DFT results

| Crystal | Space group | Case | Method | Remark | Result | experimental value |
|---|---|---|---|---|---|---|
| TiTaAl6 | P4/mmm | neutral Al vacancy (next to 8 Al and 4 Ti), 32-atom cell | GGA-PBEsol | - | density of states within about 0.4 eV of the Fermi level 0.420 states/eV per atom | - |
| SnAuCu | I4/mmm | - | DFT-LDA | - | density of states within about 0.4 eV of the Fermi level 0.293 states/eV per atom | - |
| C15 V₂Ta | - | v_Ta⁰, supercell size: 24 atoms | LAK | doubtful: the average over energy may be far from the value at the Fermi level itself, and can even change the other way | density of states within about 0.4 eV of the Fermi level 1.104 states/eV per atom | - |
| PdPtTe2 | Pmmm | - | r²SCAN | - | density of states within about 0.4 eV of the Fermi level 0.173 states/eV per atom | - |
| NaCl-type SnP | - | V_P⁰, supercell size: 32 atoms | optB86b-vdW | doubtful | density of states within about 0.4 eV of the Fermi level 0.391 states/eV per atom | - |
| NbHfC₂ | R3̄m | V_C⁰, supercell size: 28 atoms | r²SCAN | - | density of states within about 0.4 eV of the Fermi level 0.268 states/eV per atom | - |
| SbOBr₃ | C2/m | Sbᵢ⁰, supercell size: 30 atoms | r2SCAN+D3(BJ)-ATM | doubtful: the average over energy may be far from the value at the Fermi level itself, and can even change the other way | density of states within about 0.4 eV of the Fermi level 0.204 states/eV per atom | - |
| Pd2Au3CuSbSi3 | Pm | - | GGA-PBE | - | density of states within about 0.4 eV of the Fermi level 0.374 states/eV per atom | - |
| Ti₂HfC₃ | P3̄m1 | Sc_Hf, on 1 of 4 sublattice sites | r²SCAN | - | density of states within about 0.4 eV of the Fermi level 0.154 states/eV per atom | - |
| ZrSi2-type HfSi₂ | - | - | GGA-PBE | - | density of states within about 0.4 eV of the Fermi level 0.236 states/eV per atom | - |
| hcp Zn (101̄1) surface | P6₃/mmc | 8.3 Å thick film | PBE+D4 | - | density of states within about 0.4 eV of the Fermi level 0.277 states/eV per atom | - |
| Cr₂NbTa₃N₆ | P3 | - | GGA-PBEsol | - | density of states within about 0.4 eV of the Fermi level 0.388 states/eV per atom; spin polarisation near the Fermi level 55.70 %; energy of mixing from TaNbN2 and TaCrN2 in the P-6 structure -1.083 meV/atom | - |
| A15 Nb3Ga | Pm-3n | Pb substituting for Ga, 1 in 8 | rev-vdW-DF2 | - | density of states within about 0.4 eV of the Fermi level 1.234 states/eV per atom | - |
| beta1-AlCu₃ | - | - | GGA-PBEsol | doubtful: the k-mesh, or the interpolation on it, may be too coarse | density of states within about 0.4 eV of the Fermi level 0.268 states/eV per atom | - |
| GaB₆As | C2 | V_B⁰ (site 12 of 12), supercell size: 32 atoms | GGA-PBE | - | density of states within about 0.4 eV of the Fermi level 0.110 states/eV per atom | - |
| Co₂Sr₂O₅ | P4/mmm | V_O⁰ (next to 2 Co), supercell size: 36 atoms | GGA-PBE | - | density of states within about 0.4 eV of the Fermi level 0.561 states/eV per atom; spin polarisation near the Fermi level -79.96 %; largest spin moment on one atom 2.316 μB | - |
| TiHf₂WO₈ | C222 | - | GGA-PBEsol | - | density of states within about 0.4 eV of the Fermi level 0.410 states/eV per atom; spin polarisation near the Fermi level 54.59 %; largest spin moment on one atom 0.940 μB; energy of mixing from WTi3O8 and WHf3O8 in the C222 structure -21.62 meV/atom | - |
| Mg₄CaSr | P6₃mc | - | PBEsol+D3(BJ) | doubtful | density of states within about 0.4 eV of the Fermi level 0.747 states/eV per atom | - |
| EuCd2As2 | P-3m1 | - | GGA-PBEsol | doubtful | density of states within about 0.4 eV of the Fermi level 0.533 states/eV per atom | - |
| Be₂CaGe₂ | P4/nmm | Zr_Ca, on 1 of 8 sublattice sites | GGA-PBE | - | density of states within about 0.4 eV of the Fermi level 0.197 states/eV per atom | - |
| TiZr₃C₄ | Pm3̄m | - | DFT-LDA | - | density of states within about 0.4 eV of the Fermi level 0.162 states/eV per atom | - |
| MoN | P31c | C_N (site 2 of 2), on 1 of 16 sublattice sites | DFT-LDA | - | density of states within about 0.4 eV of the Fermi level 0.426 states/eV per atom | - |
| AlAgTe₂ | R3̄m | Sb_Te, on 1 of 14 sublattice sites | PBEsol+D3(BJ) | - | density of states within about 0.4 eV of the Fermi level 0.376 states/eV per atom | - |
| HfZrTiN3 | P3m1 | Bi substituting for Zr, 1 in 4 | GGA-PBE | - | density of states within about 0.4 eV of the Fermi level 0.356 states/eV per atom | - |
| NbO | Pm3̄m | V_Nb⁰, supercell size: 24 atoms | r2SCAN+rVV10 | - | density of states within about 0.4 eV of the Fermi level 0.334 states/eV per atom | - |
| NbTaSe₈ | P422 | - | GGA-PBEsol | - | density of states within about 0.4 eV of the Fermi level 0.261 states/eV per atom | - |
| Ge2SiC | P-4m2 | - | TPSS | - | density of states within about 0.4 eV of the Fermi level 0.077 states/eV per atom | - |
| HgSiCSe | - | V_Si⁰ in a sheet, in-plane strain εxx = εyy = +1.5%, 36 atoms per cell | revPBE+D3(BJ) | - | density of states within about 0.4 eV of the Fermi level 0.350 states/eV per atom | - |
| zeta-Nb₄C₃ | - | - | rev-vdW-DF2 | - | density of states within about 0.4 eV of the Fermi level 0.351 states/eV per atom | - |
| MoTiS₂Se₂ | P3m1 | Se_S⁰ (next to 3 Mo), supercell size: 24 atoms | GFN1-xTB (tight binding) | doubtful: it relaxed to a cell whose proportions differ from the given one's by over 8% | density of states within about 0.4 eV of the Fermi level 0.557 states/eV per atom | - |
| MoVS4 | P-3m1 | Br substituting for S (site 4 of 4), 12.5% Br | r2SCAN+D3(BJ) | - | density of states within about 0.4 eV of the Fermi level 0.325 states/eV per atom; spin polarisation near the Fermi level -22.27 %; net spin moment of the cell 1.876 μB; largest spin moment on one atom 0.845 μB | - |
| rocksalt TiC | - | - | r²SCAN | - | density of states within about 0.4 eV of the Fermi level 0.136 states/eV per atom; shear modulus (Hill average) 193.5 GPa; Young's modulus (Hill average) 466.3 GPa; elastic constant C11 526.9 GPa; elastic constant C12 131.7 GPa; elastic constant C44 190.8 GPa | shear modulus = 182 GPa (cubic, 293 K, polycrystal average from single-crystal data), Young's modulus = 440 GPa, C11 = 515 GPa, C12 = 113 GPa (cubic, single crystal, 298 K), C44 = 175 GPa |